Simulation summary

[vdW-DF2] monoclinic Pb3Sn3Si4Ge2 (space group Cm): calculated band gap Eg = 0.00 eV
[B3LYP] CdI2-type silicon disulfide, [11-20] axis strained uniaxially by +2.25%: calculated band gap Eg = 2.55 eV
[HSE12s] orthorhombic CrTi5 (space group Cmmm): calculated band gap Eg = 0.00 eV
[HSE06] trigonal Ga6N5As (space group P31m): calculated band gap Eg = 2.18 eV
[GW (G₀W₀@HSE06)] tetragonal BeH2 (beryllium hydride) (space group I-42d), [100] axis strained uniaxially by -2.4%: calculated band gap Eg = 7.67 eV
[HISS] HfPdGe2 (space group P4/mmm): calculated band gap Eg = 0.00 eV
[r2SCANh] triclinic Ga2CaS3Se (space group P1): calculated band gap Eg = 4.05 eV
[PBEsol+DMFT] tetragonal Rh2SrGe2 (space group I4/mmm): calculated band gap Eg = 0.00 eV
[HSE06] monoclinic AlYLi2SeS3 (space group Pm), same cell size and shape as Li2YScSeS3: calculated band gap Eg = 2.22 eV
[HISS] Sc2H2IBr3 (space group P3m1): calculated band gap Eg = 3.39 eV
[HSE06] Sc2InAlN4 (space group Cmmm): calculated band gap Eg = 2.08 eV
[HSE06] tetragonal ordered Hf0.5Zr0.5RuSb (space group P-4m2): calculated band gap Eg = 0.00 eV
[M06-SX] Ga3B2As5 (space group R3m): calculated band gap Eg = 0.96 eV
[HSE06] Sc3NiCu2 (space group Cmmm): calculated band gap Eg = 0.00 eV
[HSE03] hexagonal Rh (rhodium metal) (space group P6_3/mmc), biaxially strained by -2% in the (0001) plane: calculated band gap Eg = 0.00 eV; vs measured: unstrained Rh (Fm-3m): band gap 0 eV (a metal, no gap)
[r2SCAN] tetragonal Pd2ZrCa (space group P4/mmm): calculated band gap Eg = 0.00 eV
[WC] trigonal TiSi2C3 (space group P3m1), at 10 gigapascals: calculated band gap Eg = 1.20 eV
[LDA] tetragonal RhAuMg2 (space group P4/mmm): calculated band gap Eg = 0.00 eV
[B1WC] trigonal PbZr2Ba3O9 (space group P-3m1), biaxially strained by -1.5% in the (0001) plane: calculated band gap Eg = 4.46 eV
[PBE0-1/3] Ta2Se5 (space group C2/c) (remark: doubtful): calculated band gap Eg = 1.23 eV
[HSE06] RbCu3S2 (space group C2/m): calculated band gap Eg = 1.52 eV
[HISS] rhombohedral ordered Mg0.2Zn0.8S0.8Se0.2 (space group R3m): calculated band gap Eg = 3.43 eV
[HSE12s] orthorhombic CuHf2B2 (space group Cmmm): calculated band gap Eg = 0.00 eV
[PBEsol] orthorhombic PbAsO2I (space group Cmcm): calculated band gap Eg = 1.80 eV